HSE06@PBE predicts that orthorhombic PSbSr$_{3}$ in #25 has a computed band gap of 0.81 eV. SCAN predicts that cubic Al$_{3}$Cu in #221 has a cell volume per atom of 14.7 Å^3/atom. r2SCAN gives EuCa in P4/mmm (remark: not the ground state) a net magnetization of 4.02 Bohr magnetons per atom. PBE+U predicts that Eu3Au4Sn4 in I-43m has a largest local magnetic moment (spin contribution) of 6.760 μB. rSCAN predicts that trigonal Mo$_{2}$S$_{3}$Se$_{5}$W$_{2}$ in #156 has an electron band mass of 0.55 m₀. revPBE predicts that orthorhombic CGe$_{3}$Sn$_{4}$ in #38 has a N(E) within ~0.2 eV of E$_{F}$ of 0.169 states/eV per atom. WC predicts that Ga5AlN6 in Cm has an electron band mass of 0.20 m₀. HSEsol gives CuF2 in Pbca (+1% uniaxial strain along [100]) a computed minimum direct band gap of 4.807 eV and a largest local magnetic moment (spin contribution) of 0.807 μB. In experiments on CuF2 (P21/c), the ordered moment is 0.75 μB (for Cu, at 1.9 K, by neutron diffraction, on a powder). PBEsol gives orthorhombic GeHfSiV in #25 (+1.2% biaxial strain in the (001) plane) a N(E) within ~0.2 eV of E$_{F}$ of 0.594 states/eV per atom, an E$_{strain}$ of 2.276 meV per atom and an average in-plane stress (σ$_{xx}$ + σ$_{yy}$)/2 (tensile > 0) of 2.408 GPa. MACE-MPA-0 (machine-learned potential) gives orthorhombic AlAsBN in #26 a bulk modulus B of 94 GPa. PBE predicts that rhombohedral BGaPSb in #160 has a softest optical mode frequency at q = 0 (negative if unstable) of 39.99 1/cm. PBE gives cubic CaFe$_{4}$Sb$_{12}$ in #204 (remark: doubtful: it includes the strain energy of another functional's geometry) a ΔH$_{f}$ of -0.04 eV atom⁻¹. MACE-MPA-0 (machine-learned potential) predicts that tetragonal CoFe$_{6}$Pt in #123 (-3% uniaxial strain along [110]) has an E$_{strain}$ of 4.868 meV per atom and a σ (uniaxial, tension positive) of -4.318 GPa. SevenNet-0 (machine-learned potential) gives HfNbTi2O8 in Pmmm (+2% biaxial strain in the (001) plane) an E$_{strain}$ of 12.66 meV per atom and an average in-plane stress (σ$_{xx}$ + σ$_{yy}$)/2 (tensile > 0) of 8.486 GPa. PBEsol gives hexagonal CrN in #187 (on the lattice of WN) a net magnetization of 0.16 Bohr magnetons per atom. vdW-DF-C09 gives orthorhombic O$_{2}$PbSn in #36 (+3% biaxial strain in the (001) plane) an E$_{strain}$ of 10.67 meV per atom and an average in-plane stress (σ$_{xx}$ + σ$_{yy}$)/2 (tensile > 0) of 3.028 GPa. PBEsol predicts that trigonal Hf$_{2}$N$_{2}$S in #164 has a softest optical mode frequency at q = 0 (negative if unstable) of 120.4 1/cm. GW (G0W0 from LDA) predicts that t-HfO$_{2}$ (at 2 GPa) has a computed band gap of 6.37 eV. As measured, HfO2 (monoclinic, P21/c) at ambient pressure has a band gap of 5.8 eV. PBE gives GaInO$_{3}$ II (+2% biaxial strain in the (0001) plane) an electron band mass of 0.19 m₀. PBE gives a 2D sheet of S$_{2}$V (on the lattice of VSe2) an ionisation energy of 5.66 eV. PBEsol gives Na4RuIrO6 in C2 (at 2 GPa) a d$_{max}$ from Ir to its first coordination shell of 2.047 Å and a dilatation ΔV/V of -1.874 %. PBE gives SrPbTi2O6 in P4/mmm (at 9 GPa) a cell volume per atom of 11.8 Å^3/atom. PBE predicts that cubic BIr$_{6}$ScTi in #216 has a mass per unit volume of 16.28 g/cm³, an average nearest-neighbor distance ⟨d$_{NN}$⟩ of 2.242 Å, a lattice parameter a of 8.004 Å and a mean distance d$_{avg}$ of the 12 nearest atoms from the Ti site of 2.831 Å. HSE06@PBE gives tetragonal HgMg$_{4}$Te$_{5}$ in #82 a computed minimum direct band gap of 2.421 eV.